{"formula": "CdZnSSe", "sg": "R3m, rhombohedral", "xc": "HSE06", "calculated band gap [eV]": 1.81, "measured": "Cd0.5Zn0.5S0.5Se0.5 (wurtzite, P63mc): band gap = 2.43 eV (film, 300 K, optical transmission)"}
{"formula": "In2GaP3", "sg": "I-4m2, tetragonal", "case": "-0.75% (001) biaxial strain", "xc": "HSE06", "calculated band gap [eV]": 1.66}